Computed values

Compound  Space group  Case  Theory  Remark  Result  measured
Cs3NbO8  I-42m  keeping the Rb3NbO8 lattice  DFT-PBE  -  mean NN distance 1.892 Å; average distance from the Cs site to the atoms in its nearest-neighbour shell 3.121 Å  -
Mg2TlGa  F-43m  -  DFT-PBE  -  volume 23 Å³ per atom  -
beta-gallium(II) sulfide  -  starting from the P63/mmc structure  DFT (LDA)  doubtful: it includes the strain energy of another functional's geometry  energy relative to the P-6m2 phase 0.08 meV/atom  -
Sn3S5Se  P3m1  -  PBE+D3(BJ)  -  computed band gap 0.8 eV  -
ZrSnS4  -  sheet, on the lattice of ZrSnSe4  DFT-HSE06  -  computed band gap 1.2 eV  -
MoC  P3m1  +1.5% biaxial strain in the (0001) plane  DFT (LDA)  doubtful: the average over energy may be far from the value at the Fermi level itself, and can even change the other way  electronic DOS in a window of about ±0.4 eV centered on the Fermi energy 0.444 states/eV per atom  -
lanthanum lutetium oxide (LaLuO3)  P3m1  -  MACE-MPA-0 (machine-learned potential)  -  volume 15 Å³ per atom  -
PdInSn2  P-3m1  -  rev-vdW-DF2  doubtful: it includes the strain energy of another functional's geometry  formation energy from the elements -0.3 eV/atom  -
Na4Mg2CS2  P4/mmm  -  DFT-PBE  without LO-TO splitting  highest optical phonon frequency at Γ 374 cm⁻¹  -
rocksalt tin selenide  -  -  DFT-r2SCAN  -  volume 27 Å³ per atom  volume 27.27 Å³/atom (diffraction)
NiAs-type BaO  P63/mmc  +1% biaxial strain in the (0001) plane, other dimensions held  PBE0+SOC  -  computed direct band gap 4.553 eV  unstrained BaO (NaCl type, Fm-3m): smallest direct gap 3.98 eV (single crystal, 2 K, direct gap at X point)
ScZnInO4  R3m  ε_biax = +2% in the (0001) plane  DFT-PBE  -  volume 13 Å³ per atom  -
mercury telluride (HgTe)  P3_221  -  DFT-HSE06  -  computed band gap 1.1 eV  HgTe (zincblende, F-43m): band gap 0.0 eV (298 K, zero-gap, direct)
CdCuO2  P4/mmm  -  DFT-PBE  -  volume 12 Å³ per atom  -
TiPtS2Se2  Pm  -  r2SCAN+D3(BJ)  doubtful  electron effective mass 0.52 m_e  -
Au3Bi3In2Sn  P3m1  +2% biaxial strain in the (0001) plane  DFT-PBE  -  cell length a 4.922 Å; c 11.94 Å; calculated density 10.38 g/cm3; mean NN distance 2.935 Å; shortest Au–X distance (X in the first shell) 2.816 Å; maximum first-shell Au–neighbour separation r_max 3.162 Å  -
Al3B5Sb8  Pm  -  PBE+D3(BJ)  -  average distance from the Sb site to the atoms in its nearest-neighbour shell 2.294 Å  -
ordered Sn0.2Si0.3Ge0.5  R3m  -  rVV10  doubtful: it includes the strain energy of another functional's geometry  formation energy from the elements 0.1 eV/atom  -
RePt3S6Se2  P2/m  -  PBE+D3(BJ)  -  calculated density 8.538 g/cm3; mean NN distance 2.412 Å; cell length a 4.896 Å; lattice parameter b 3.572 Å; c 12.48 Å; lattice parameter β (conventional cell) 90.16 deg  -
Rb2TaNbO6  Pm  keeping the K2TaNbO6 lattice  PBE0@PBE  -  computed band gap 4.4 eV  -
wurtzite zinc oxide  P6_3mc  at a pressure of 8 GPa  HSE06@PBE  -  computed band gap 2.7 eV  ZnO (wurtzite, P63mc) at ambient pressure: band gap 3.35 eV (300 K, direct)
ordered Sn0.25Si0.75O2  C2  -  SevenNet-0 (machine-learned potential)  without LO-TO splitting  highest optical phonon frequency at Γ 1143 cm⁻¹  -
Hf3SnO8  P-43m  -  DFT-PBEsol  -  volume 11 Å³ per atom  -
D022 MoAl3  -  -  DFT-PBEsol  -  lowest zone-center optical phonon frequency (negative if imaginary) 198.2 cm⁻¹  -
Cd3Hf2SnO9  P3m1  on the lattice of Pb3Hf2SnO9  DFT-PBEsol  -  mean NN distance 2.081 Å; average distance from the Cd site to its 3 nearest neighbors 2.323 Å  -
BiSbSe2Te  -  sheet, +2% uniaxial strain along a shortest lattice vector  DFT-HSE06  -  computed direct band gap 1.592 eV  -
VRuO4  Cmmm  +1.2% strain applied along the [001] axis  vdW-DF-cx  -  computed band gap 0.0 eV  -
TiSnSe4  -  two-dimensional (2D) nanosheet, biaxial strain ε_∥ = +1.2%  DFT-PBE  doubtful  electronic DOS in a window of about ±0.2 eV centered on the Fermi energy 0.227 states/eV per atom  -
ZrO2  P42/nmc  -  r2SCAN+SOC  doubtful  harmonic mean of the directional hole effective masses 1.515 m_e  -
cubic KBH4  F-43m  -1% uniaxial strain along [110]  SevenNet-l3i5 (machine-learned potential)  -  strain energy per atom 0.070 meV/atom; σ (uniaxial, tension positive) -0.180 GPa  -
MnFeRuNi5  Pmm2  -  PET-OMat-S (machine-learned potential)  without LO-TO splitting  highest optical phonon frequency at Γ 269 cm⁻¹  -
Nb2MoO6  P4_2/mnm  under uniaxial strain of -2.25% in the [001] direction, other dimensions fixed  DFT-PBEsol  -  electronic DOS in a window of about ±0.4 eV centered on the Fermi energy 0.383 states/eV per atom; strain energy per atom 8.035 meV/atom; σ (uniaxial, tension positive) -9.826 GPa  -